With HISS, we obtain for scheelite LuVO4 a computed largest gap near EF of 4.899 eV and a computed energy of the lowest unoccupied state relative to the highest occupied state of 4.899 eV. As measured, LuVO4 (I41/amd) has a band gap of 3.76 eV (optical absorption).
With r²SCANh, we obtain for antimony incorporated on the magnesium sublattice (Sb_{Mg}) in β-NaFeO2-type MgSiN2 (12.5% Sb) (remark: doubtful) a computed largest gap near EF of 1.339 eV. As measured, undoped MgSiN2 (wurtzite-type superstructure, orthorhombic, Pna21) has a band gap of 5.6 eV (powder, X-ray absorption and emission spectroscopy).
Calculations on Y substituting for Sc in ScSbTe3 (Pnma) (25% Y) with DD-RSH-CAM yield a computed largest gap near EF of 1.083 eV and a computed energy of the lowest unoccupied state relative to the highest occupied state of 1.083 eV.
Calculations on platinum incorporated on the phosphorus sublattice (Pt_{P}) in chalcopyrite-type CuPN2 (25% Pt) with TASK (remark: doubtful: the cells may be in different spin or electronic states, so their differences needn't come from the stated change) yield a computed largest gap near EF of 1.755 eV and a computed energy of the lowest unoccupied state relative to the highest occupied state of 0.000 eV.
With AK13, we obtain for arsenic incorporated on the selenium sublattice (As_{Se}) (4-fold site) in CuBiSe2 (Pnma) (1 in 16) a computed largest gap near EF of 0.534 eV and a computed energy of the lowest unoccupied state relative to the highest occupied state of 0.000 eV.
With r²SCAN, we obtain for FrAg3S2 (P-3m1) a computed largest gap near EF of 2.385 eV and a computed energy of the lowest unoccupied state relative to the highest occupied state of 2.385 eV.
Calculations on Te substituting for S in AlSCl (C2/m) (1 in 12) with mBJ yield a computed largest gap near EF of 4.485 eV and a computed energy of the lowest unoccupied state relative to the highest occupied state of 4.485 eV.
With r²SCAN+D3(BJ)-ATM, we obtain for a neutral selenium-on-platinum antisite defect (Se_{Pt}) in a sheet of HfSnPtSe6 (36-atom cell) a computed largest gap near EF of 1.117 eV and a computed energy of the lowest unoccupied state relative to the highest occupied state of 1.117 eV.
With HSE, we obtain for bromine incorporated on the oxygen sublattice (Br_{O}) (next to 2 Al and 1 V) in AlVO4 (Pnc2) (1 in 16) a computed largest gap near EF of 2.342 eV, a computed energy of the lowest unoccupied state relative to the highest occupied state of 2.342 eV and a net μ_spin per cell of 1 μB.
Calculations on tantalum incorporated on the niobium sublattice (Ta_{Nb}) (site 2 of 2) in AlNbO4 (P2) (16.7% Ta) with GGA-PBEsol (remark: doubtful: the cell may not be fully relaxed) yield a computed largest gap near EF of 3.224 eV and a computed energy of the lowest unoccupied state relative to the highest occupied state of 3.224 eV.
With HSEsol, we obtain for a neutral Zn vacancy in LiZnCl3 (C2/m) (30-atom cell) a computed largest gap near EF of 3.325 eV, a computed energy of the lowest unoccupied state relative to the highest occupied state of 2.164 eV, a net μ_spin per cell of 2 μB and a largest local magnetic moment (spin contribution) of 0.756 μB.
Calculations on a neutral selenium-on-tellurium antisite defect (Se_{Te}) (site 1 of 3) in Cd3SeTe2 (P2) (24-atom cell) with r²SCAN yield a computed largest gap near EF of 0.918 eV and a computed energy of the lowest unoccupied state relative to the highest occupied state of 0.918 eV.